Computed values

[r2SCAN meta-GGA] Au1 Cu4 In3 (space group Pmm2): formation energy = 0.05 eV per atom
[HSE06 hybrid DFT] C3 Si1 Ti4 (space group Pm-3m): bulk modulus = 212 GPa
[RPA@r2SCAN] As2 Hg1 Na2 Rb2 (space group R-3m): formation energy = -0.45 eV per atom
[r2SCAN+SOC] Ag1 Al6 Sr1 (space group P4/mmm): formation energy = -0.18 eV per atom
[r2SCAN meta-GGA] CrPt4 (space group I4/m) (remark: not the ground state): density of states within about 0.2 eV of the Fermi level = 1.305 states/eV per atom, spin polarisation near the Fermi level = 43.83 %, largest spin moment on one atom = 3.215 μB
[HSE06 hybrid DFT] Ag2 Al2 Se3 Te1 (space group C2), ε_biax = -3% in the (001) plane, all other strains zero: calculated smallest direct gap = 2.400 eV
[r2SCAN meta-GGA] Pd2 Ta5 (space group I4/mmm), (001) plane strained biaxially by +1.6% (remark: without LO-TO splitting): highest zone-center phonon frequency = 184 cm⁻¹
[HISS] c-boron nitride (remark: without LO-TO splitting): highest zone-center phonon frequency = 1113 cm⁻¹ [observed: highest zone-centre phonon = 1054 cm⁻¹]
[SevenNet-0 (machine-learned potential)] Fe1 Ru1 Si8 (space group Cmmm): shear modulus (Hill average) = 21.43 GPa, Young's modulus (Hill average) = 60.40 GPa, Poisson's ratio (Hill average) = 0.409, longitudinal speed of sound in a polycrystal = 5.702 km/s, transverse speed of sound in a polycrystal = 2.234 km/s, elastic Debye temperature = 307.3 K
[DFT (PBEsol)] Al4 Ti1 Y1 (space group F-43m), lattice parameters set to YScAl4 values: electron-phonon coupling constant λ = 0.128, electrons' mean free path at 300 K = 11.46 nm
[HSE06 hybrid DFT] Ca1 N2 Sn1 (space group I-42d): mean electron effective mass = 0.26 electron masses
[AM05] Al2 As4 B3 Sb1 (space group R3m) (remark: doubtful: it includes the strain energy of another functional's geometry): formation energy = 0.09 eV per atom
[r2SCAN meta-GGA] Al1 Mo1 W2 (space group Ama2): density of states within about 0.2 eV of the Fermi level = 0.417 states/eV per atom
[OFR2] Ta3Ru (space group Fm-3m) (remark: doubtful: it includes the strain energy of another functional's geometry): formation energy = -0.21 eV per atom
[r2SCAN meta-GGA] Co3 Nb1 Ni1 Ta1 (space group R3m): lowest optical phonon at the zone centre (negative if imaginary) = -78.43 cm⁻¹
[r2SCAN+SOC] CuIr3 (space group Cmmm): density of states within about 0.2 eV of the Fermi level = 1.367 states/eV per atom, mean Fermi velocity = 2.931 10⁵ m/s
[MACE-MPA-0 (machine-learned potential)] ScPd2Zn3 (space group P4mm) (remark: without LO-TO splitting): highest zone-center phonon frequency = 209 cm⁻¹
[r2SCAN+SOC] C3 Nb1 Ti1 W1 (space group Cm): density of states within about 0.2 eV of the Fermi level = 0.586 states/eV per atom
[DFT (PBEsol)] Na2ScSbTe4 (space group P2/m): hole mass (harmonic mean over directions) = 0.254 m_e, shear modulus (Hill average) = 19.26 GPa, Young's modulus (Hill average) = 48.33 GPa, Poisson's ratio (Hill average) = 0.255, longitudinal speed of sound in a polycrystal = 3.396 km/s
[r2SCAN+D3(BJ)] alpha-nitrogen dioxide (remark: doubtful): lattice constant a = 7.696 Å, mean distance to the nearest neighbour = 1.186 Å [observed: a = 7.793 Å (single crystal, 140 K, single-crystal neutron diffraction)]
[r2SCAN meta-GGA] Al1 Co1 Li1 V1 (space group F-43m): volume = 11.7 Å³ per atom
[r2SCAN+D3(BJ)] MgAl2O4 spinel (space group Fd-3m), +2.4% uniaxial strain along [111]: lowest optical phonon at the zone centre (negative if imaginary) = 256.5 cm⁻¹, mean electronic relative permittivity = 2.909, long-wavelength refractive index (mean over directions) = 1.705, birefringence (extraordinary less ordinary index) = 0.013 [observed: unstrained MgAl2O4 (Fd-3m): electronic permittivity = 3 (from n squared); unstrained MgAl2O4 (spinel, Fd-3m): refractive index = 1.718 (isotropic)]
[TASK] Co4 Ge1 Si3 V4 (space group P-43m): mean electron effective mass = 0.39 electron masses
[vdW-DF-C09] Mg1 S3 Sr2 (space group P-3m1): mean electron effective mass = 0.41 electron masses